1. MgHgS2 in P-4m2: DFT (PBEsol) bulk modulus B 58 GPa
2. trigonal MgCdZnS₃ in P3m1, trigonal: PET-OMAD-S (machine-learned potential) bulk modulus B 62 GPa
3. beta-strontium cyanamide: DFT (PBEsol) bulk modulus B 63 GPa
4. defect chalcopyrite HgGa2Se4 in I-4: DFT (PBEsol) bulk modulus B 37 GPa [experiment: bulk modulus = 39 GPa (powder, high-pressure XRD to 13.2 GPa in methanol-ethanol)]
5. 3C-silicon carbide, uniaxial strain ∥ [110]: -0.8%: DFT (PBEsol) bulk modulus B 227 GPa [experiment: unstrained SiC (β (cubic), F-43m): bulk modulus = 224 GPa]
6. trigonal YScInN₃ in P3m1, trigonal: DFT (PBEsol) bulk modulus B 185 GPa
7. rock-salt magnesium sulphide in Fm-3m, cubic: DFT (PBEsol) bulk modulus B 79 GPa [experiment: bulk modulus = 78.9 GPa (powder, high-pressure equation of state)]
8. alpha-Ga2O3 in R-3c: DFT (PBEsol) bulk modulus B 219 GPa [experiment: bulk modulus = 220 GPa (powder, synchrotron X-ray diffraction in a diamond-anvil cell)]
9. cubic gallium(III) phosphide, under an applied pressure of 2 GPa: PET-OMAD-S (machine-learned potential) bulk modulus B 87 GPa [experiment: GaP (F-43m) at ambient pressure: bulk modulus = 88.7 GPa]
10. B1 scandium mononitride: DFT (PBEsol) bulk modulus B 214 GPa [experiment: bulk modulus = 221 GPa (powder, synchrotron XRD in a diamond anvil cell to 53.9 GPa)]
11. rock-salt rubidium bromide: DFT (PBE) bulk modulus B 12 GPa [experiment: bulk modulus = 13 GPa (NaCl structure, 298 K, adiabatic)]
12. tetragonal AlB₂N₃ in I-4m2, tetragonal: DFT (PBEsol) bulk modulus B 302 GPa
13. B2 ruthenium aluminide: DFT (PBE) bulk modulus B 205 GPa [experiment: bulk modulus = 208 GPa]
14. cubic Ti₃NbN₄ in Pm-3m, cubic: r2SCAN meta-GGA bulk modulus B 305 GPa
15. orthorhombic YZrB₄ in Pmmm, orthorhombic: DFT (PBEsol) bulk modulus B 208 GPa
16. fcc gold: DFT (PBEsol) bulk modulus B 176 GPa [experiment: bulk modulus = 167 GPa]
17. hexagonal boron nitride in P-6m2, hexagonal, under an applied pressure of 3 GPa: rev-vdW-DF2 bulk modulus B 164 GPa [experiment: BN (zinc blende, F-43m) at ambient pressure: bulk modulus = 400 GPa (300 K, adiabatic, derived from elastic constants)]
18. Cr in Im-3m, at 2 GPa: DFT (PBEsol) bulk modulus B 293 GPa [experiment: Cr (Im-3m) at ambient pressure: bulk modulus = 160.2 GPa]
19. IrCu in P4/mmm: PET-OMAD-S (machine-learned potential) bulk modulus B 234 GPa
20. tetragonal titanium(IV) sulfide in I4₁/amd, tetragonal: DFT (PBEsol) bulk modulus B 58 GPa [experiment: TiS2 (P-3m1): bulk modulus = 45.9 GPa (by x-ray diffraction under pressure)]
21. WRe in Pm-3m: PET-OMAD-S (machine-learned potential) bulk modulus B 329 GPa
22. hexagonal TaNbN₂ in P-6m2, hexagonal: r2SCAN meta-GGA bulk modulus B 346 GPa
23. tetragonal Ga₃P₂Sb in I-4m2, tetragonal: PET-OMAD-S (machine-learned potential) bulk modulus B 66 GPa
24. TiWAl6 in P4/mmm: r2SCAN meta-GGA bulk modulus B 136 GPa